Simulation summary

Calculations on rhombohedral WSSe (#160) with PBE+D3(BJ) (remark: without LO-TO splitting) yield a highest-frequency Γ mode without LO–TO splitting of 417 1/cm. Measurements on WSSe (Janus 2H-type monolayer, P3m1) find a highest zone-centre phonon of 423 cm⁻¹ (monolayer, 10 K, Raman).
Calculations on SiGe3 (P-4m2) with DFT (LDA) (remark: without LO-TO splitting) yield a highest-frequency Γ mode without LO–TO splitting of 404 1/cm.
With DFT (r2SCAN), we obtain for orthorhombic titanium monoaluminide (TiAl) (#65) (using the MoAl cell parameters) (remark: without LO-TO splitting) a highest-frequency Γ mode without LO–TO splitting of 389 1/cm.
With SevenNet-l3i5+D3(BJ) (machine-learned potential), we obtain for tetragonal PbSnO2 (#99) (remark: without LO-TO splitting) a highest-frequency Γ mode without LO–TO splitting of 426 1/cm.
Calculations on cubic SrRuO3 (Pm-3m) with DFT (PBE) (remark: without LO-TO splitting) yield a highest-frequency Γ mode without LO–TO splitting of 560 1/cm.
Calculations on Sc2PbZrO6 (Pmn21) with MACE-MPA-0 (machine-learned potential) (remark: without LO-TO splitting) yield a highest-frequency Γ mode without LO–TO splitting of 601 1/cm.
Calculations on berndtite (tin(IV) sulfide) (#164) (+3.6% shear, axes [1-100] and [0001]) with vdW-DF-cx (remark: without LO-TO splitting) yield a highest-frequency Γ mode without LO–TO splitting of 330 1/cm. When unstrained SnS2 (P-3m1) is measured, the highest zone-centre phonon is 339 cm⁻¹ (single crystal, room-temperature far-infrared reflectivity).
With r2SCAN+rVV10, we obtain for tetragonal copper gallium disulfide (CuGaS2) (#123) ([001] axis strained uniaxially by -2.4%) (remark: without LO-TO splitting) a highest-frequency Γ mode without LO–TO splitting of 360 1/cm. When unstrained CuGaS2 (chalcopyrite, I-42d) is measured, the highest zone-centre phonon is 372 cm⁻¹ (Raman spectroscopy).
With DFT (PBE), we obtain for cubic CaLaTa2O6 (#225) (remark: without LO-TO splitting) a highest-frequency Γ mode without LO–TO splitting of 748 1/cm.
With MACE-MPA-0 (machine-learned potential), we obtain for a sheet of CrOCl (remark: without LO-TO splitting) a highest-frequency Γ mode without LO–TO splitting of 504 1/cm.
With PBE+D3, we obtain for rhombohedral diphosphorus triselenide (P2Se3) (#166) (remark: without LO-TO splitting) a highest-frequency Γ mode without LO–TO splitting of 363 1/cm.
With DFT (r2SCAN), we obtain for zincblende mercuric selenide (+1.2% biaxial strain parallel to (111)) (remark: without LO-TO splitting) a highest-frequency Γ mode without LO–TO splitting of 112 1/cm. In experiments on unstrained HgSe (F-43m), the highest zone-centre phonon is 133 cm⁻¹ (90 K, Raman scattering).
With GFN1-xTB (tight binding), we obtain for monoclinic AlB4N3P2 (#8) (remark: without LO-TO splitting) a highest-frequency Γ mode without LO–TO splitting of 1167 1/cm.
With DFT (PBEsol), we obtain for rhombohedral In2Al3P4As (#160) (remark: without LO-TO splitting) a highest-frequency Γ mode without LO–TO splitting of 455 1/cm.
With PET-OMat-S (machine-learned potential), we obtain for monoclinic BiAlPAs (#9) (remark: without LO-TO splitting) a highest-frequency Γ mode without LO–TO splitting of 398 1/cm.
Calculations on AuCu3-type YIn3 with DFT (PBEsol) (remark: without LO-TO splitting) yield a highest-frequency Γ mode without LO–TO splitting of 166 1/cm.
With PET-MAD-S 1.6 (machine-learned potential), we obtain for trigonal SnSiC2 (#156) (remark: without LO-TO splitting) a highest-frequency Γ mode without LO–TO splitting of 901 1/cm.
With MACE-MPA-0 (machine-learned potential), we obtain for rhombohedral Cu8ZnCdO10 (#166) (remark: without LO-TO splitting) a highest-frequency Γ mode without LO–TO splitting of 417 1/cm.
Calculations on Tl4Ga4SSe7 (Pm) with PET-MAD-S 1.6+D3(BJ) (machine-learned potential) (remark: without LO-TO splitting) yield a highest-frequency Γ mode without LO–TO splitting of 277 1/cm.
Calculations on cubic NaPb2S6I (#225) with SevenNet-0 (machine-learned potential) (remark: without LO-TO splitting) yield a highest-frequency Γ mode without LO–TO splitting of 357 1/cm.
Calculations on tetragonal YOCl (P4/nmm) (+2.25% shear strain between [001] and [100]) with DFT (LDA) (remark: without LO-TO splitting) yield a highest-frequency Γ mode without LO–TO splitting of 536 1/cm.
Calculations on Rh2NiCu (Cm) with PET-OMat-S (machine-learned potential) (remark: without LO-TO splitting) yield a highest-frequency Γ mode without LO–TO splitting of 265 1/cm.
Calculations on Mg3SeTe2 (Imm2) (+2.25% biaxial strain in the (010) plane) with DFT (PBEsol) (remark: without LO-TO splitting) yield a highest-frequency Γ mode without LO–TO splitting of 274 1/cm.
With DFT (PBEsol), we obtain for cubic dimagnesium plumbide (Mg2Pb) (#225) (+1.5% biaxial strain parallel to (001)) (remark: without LO-TO splitting) a highest-frequency Γ mode without LO–TO splitting of 225 1/cm.